* Ag10PtAu [Fmmm], +3% biaxial strain in the (100) plane, other dimensions held: EAM (force field) frequency of the lowest Γ-point optical mode (negative values denote imaginary frequencies) 35.43 cm⁻¹
* zinc-blende CdTe, -2% biaxial strain in the (110) plane: PET-OMAD-S+D3(BJ) (machine-learned potential) atomic volume 32.3 Å^3/atom [experimental value: unstrained CdTe (F-43m): volume = 34.01 Å³/atom (diffraction)]
* tetragonal Al<sub>5</sub>As<sub>4</sub>Sb [I-4m2]: LDA atomic volume 23.5 Å^3/atom
* orthorhombic In<sub>2</sub>Ga<sub>2</sub>P<sub>3</sub>Sb [Cmm2]: LDA arithmetic mean of the Voigt and Reuss shear moduli 35.76 GPa, Young's modulus E in the Hill approximation 91.89 GPa, Poisson's ratio ν<sub>H</sub> in the Hill approximation 0.285, H<sub>V</sub> (empirical estimate) 5.400 GPa, longitudinal sound velocity v<sub>l</sub> (polycrystalline) 4.861 km s⁻¹, polycrystalline transverse sound velocity 2.666 km s⁻¹
* TaW2MoP4 [Amm2]: HSE06 ΔH<sub>f</sub> -0.69 eV/atom
* tetragonal Sc<sub>4</sub>MoAl<sub>3</sub> [I4/mmm]: HSE06 computed bandgap 0.00 eV
* cubic NiRh<sub>3</sub>Al<sub>8</sub> [Pm-3m]: PET-OMat-S (machine-learned potential) longitudinal sound velocity v<sub>l</sub> (polycrystalline) 5.622 km s⁻¹, polycrystalline transverse sound velocity 2.264 km s⁻¹, θ<sub>D</sub> from elastic constants 300.0 K
* tetragonal LuPO<sub>4</sub> [P4/nbm]: HSE06+BSE (remark: doubtful) binding energy of the lowest zero-momentum exciton 1.499 eV, photon energy of the first optically allowed exciton resonance 5.425 eV, refractive index at λ = 589 nm from the Bethe–Salpeter equation 1.882 [experimental value: LuPO4 (I41/amd): refractive index = 1.855 (at 589 nm, along c)]